crystal & symmetry & case & theory & remark & result & experimental value \\
\hline
WNbP2Br2 & P-6m2 & - & r2SCAN+rVV10 & - & theoretical band gap 0.00 eV & - \\
ordered Ge$_{0.5}$Si$_{0.5}$O$_{2}$ & #44 & under 5 GPa & GLLB-SC & - & electron effective mass 0.69 electron masses & - \\
ordered Ba$_{0.5}$Sr$_{0.5}$PtO$_{3}$ & #187 & - & DFT (r2SCAN) & - & lattice constant a 5.563 Å; lattice constant c 5.513 Å; density 7.991 g/cm³; mean distance to the nearest neighbour 2.187 Å; shortest distance from Sr to its first shell of neighbours 2.784 Å; longest distance from Sr to its first shell of neighbours 2.784 Å & - \\
Li$_{6}$SiWSe$_{8}$ & #111 & - & PET-OMAD-S (machine-learned potential) & without LO-TO splitting & highest zone-center phonon 451 cm⁻¹ & - \\
CuInO2 & R3m & +1.5% uniaxial strain along [11-20], other dimensions held & DFT-PBE & - & mean distance to the nearest neighbour 2.070 Å; shortest distance from In to its first shell of neighbours 2.120 Å; longest distance from In to its first shell of neighbours 2.148 Å & - \\
ordered HgS$_{0.5}$Se$_{0.5}$ & #115 & [001] axis strained uniaxially by -0.5% & DFT (r2SCAN) & - & energy relative to the unstrained cell 0.053 meV/atom; uniaxial stress, positive in tension -0.100 GPa & - \\
In$_{6}$PAs$_{5}$ & #156 & biaxially strained by -2.4% in the (0001) plane & PET-OMAD-S (machine-learned potential) & without LO-TO splitting & highest zone-center phonon 317 cm⁻¹ & - \\
half-Heusler PtHfGe & - & - & LDA (VWN) & doubtful & electron effective mass 1.02 electron masses & - \\
AgGaSSe & - & sheet & DFT-PBE & doubtful & work function 4.78 eV & - \\
ordered Cd$_{0.25}$Zn$_{0.75}$S$_{0.5}$Se$_{0.5}$ & #35 & biaxially strained by +1.6% in the (100) plane & DFT-PBEsol & - & hole mass (harmonic mean over directions) 0.268 m_e; energy relative to the unstrained cell 3.844 meV/atom; mean in-plane stress, positive in tension 1.865 GPa & - \\
TaScO$_{4}$ & #65 & biaxially strained by -2% in the (100) plane & DFT-PBEsol & - & lowest optical phonon at the zone centre (negative if imaginary) 100.3 cm⁻¹; mean electronic relative permittivity 5.384 & - \\
NiCoSi$_{2}$ & #31 & biaxially strained by +2% in the (001) plane & DFT (LDA) & - & density of states within about 0.2 eV of the Fermi level 0.327 states/eV per atom; energy relative to the unstrained cell 9.820 meV/atom; mean in-plane stress, positive in tension 6.766 GPa & - \\
ordered GeS$_{0.25}$Se$_{0.75}$ & #6 & [100] axis strained uniaxially by -1% & r2SCAN+rVV10 & - & theoretical band gap 1.10 eV & GeS0.25Se0.75 (alloy, Pnma): band gap 1.27 eV (nanostructure, diffuse reflectance) \\
MnB$_{2}$ & #191 & biaxially strained by +2.25% in the (0001) plane & DFT-PBEsol & - & volume 7.7 Å³ per atom & unstrained MnB2 (P6/mmm): volume 7.93 Å³/atom (diffraction) \\
ordered Li$_{0.5}$Na$_{0.5}$O & #123 & - & DFT (LDA) & - & theoretical band gap 0.00 eV & - \\
Ag5CuSn6 & P-3m1 & -0.5% biaxial strain in the (0001) plane & DFT (LDA) & - & density of states within about 0.4 eV of the Fermi level 0.335 states/eV per atom; mean in-plane stress, positive in tension -0.811 GPa & - \\
Ga$_{2}$AlN$_{3}$ & #156 & - & DFT (r2SCAN) & - & bulk modulus 202 GPa & - \\
HfTi6N7 & I4/mmm & +1% biaxial strain in the (001) plane & DFT (r2SCAN) & - & strain normal to the (001) plane -0.453 % & - \\
ordered Mg$_{0.25}$Zn$_{0.75}$O & #38 & - & vdW-DF-cx & - & theoretical band gap 1.29 eV & Mg0.25Zn0.75O (alloy, wurtzite, P63mc): band gap 3.8 eV (film, 300 K, optical absorption) \\
MnCd$_{2}$SeTe$_{2}$ & #44 & - & DFT-PBEsol & doubtful: the gap is so narrow that the bands may be inverted & electron effective mass 0.04 electron masses & - \\
PdNi2Si6 & I4/mmm & at 4.5 GPa & DFT-PBEsol & - & density of states within about 0.2 eV of the Fermi level 0.306 states/eV per atom & - \\
Bi$_{8}$AuPd & #21 & - & DFT (r2SCAN) & - & volume 29.3 Å³ per atom & - \\
ordered Ba$_{0.5}$Sr$_{0.5}$PbO$_{3}$ & #123 & - & DFT-PBE & doubtful: it includes the strain energy of another functional's geometry & formation energy -1.61 eV per atom & - \\
Ta$_{3}$Al$_{2}$C$_{5}$ & #12 & - & PET-MAD-S 1.6 (machine-learned potential) & without LO-TO splitting & highest zone-center phonon 771 cm⁻¹ & - \\